Simulation summary

## ordered Mg0.25Zn0.75Te in P-43m, cubic, +1.5% (110) biaxial strain
MACE-MPA-0+D3(BJ) (machine-learned potential) results
volume: 30.3 Å³ per atom

## Sc6Sn2O in P-3m1, trigonal
BLYP results
volume: 20.7 Å³ per atom

## ordered CdS0.2Se0.6Te0.2 in R3m, rhombohedral
WC results
volume: 28.8 Å³ per atom

## ordered NaCaAs0.5P0.5 in P-4m2, tetragonal
PBEsol results
volume: 26.1 Å³ per atom

## CaAuPdGe2 in I-4m2, tetragonal
PBEsol results
volume: 19.2 Å³ per atom

## EuAgSF in P4/nmm, tetragonal
HSE06 results
volume: 18.9 Å³ per atom

## MgZrZn in P4/nmm, tetragonal, +2.4% (001) biaxial strain
HSE12s results
volume: 19.9 Å³ per atom

## dititanium carbide in R-3m, rhombohedral
MS0 results
volume: 13.2 Å³ per atom

## CdSe in P42/mnm
r2SCAN results
volume: 30.3 Å³ per atom
expt.: CdSe (P63mc): volume = 28.05 Å³/atom (diffraction)

## In2Ga2P3Bi in Cmm2, orthorhombic
r2SCAN results
volume: 25.6 Å³ per atom

## tantalum digermanide in P6_222, hexagonal, at a pressure of 10 GPa
r2SCAN+SOC results
volume: 15.2 Å³ per atom
expt.: TaGe2 (P6222) at ambient pressure: volume = 15.79 Å³/atom (diffraction)

## ZrWS2Te2 in P3m1, trigonal, at a pressure of 4 GPa
LDA results
volume: 20.7 Å³ per atom

## W3Nb2MoRu3Ni3 in P-1
PBEsol results
volume: 14.0 Å³ per atom

## RbNaPtC2 in P3m1, trigonal
TM results
volume: 22.7 Å³ per atom

## ZnLaSn in P4/nmm, tetragonal
PBEsol results
volume: 25.1 Å³ per atom

## Li2ThGeS4 in P2/m, monoclinic
HSE06 results
volume: 20.8 Å³ per atom

## ordered Mg0.5Zn0.5S0.25Se0.75 in Pmm2, orthorhombic
TPSS results
volume: 24.1 Å³ per atom

## Sr2ZnBi2 in Cmc21
r2SCAN+D3(BJ)-ATM+SOC results
volume: 33.4 Å³ per atom

## MnCo3B2 in Fmm2, orthorhombic
r2SCAN+rVV10 results
volume: 8.8 Å³ per atom

## Y2AuO2 in I4/mmm, tetragonal
PBEsol results
volume: 17.3 Å³ per atom

## Mg3Te2S in Cc, at 1.5 GPa
MACE-MPA-0 (machine-learned potential) results
volume: 29.3 Å³ per atom

## pyrite-type platinum diantimonide, -2.25% (001) biaxial strain
HSE06 results
volume: 21.7 Å³ per atom
expt.: unstrained PtSb2 (Pa-3): volume = 22.28 Å³/atom (diffraction)

## Cs2NaRhF6 in Fm-3m, +3% biaxial strain in the (001) plane
PBEsol results
volume: 17.0 Å³ per atom

## In4PAs3 in Pmm2
PET-OMat-S (machine-learned potential) results
volume: 28.8 Å³ per atom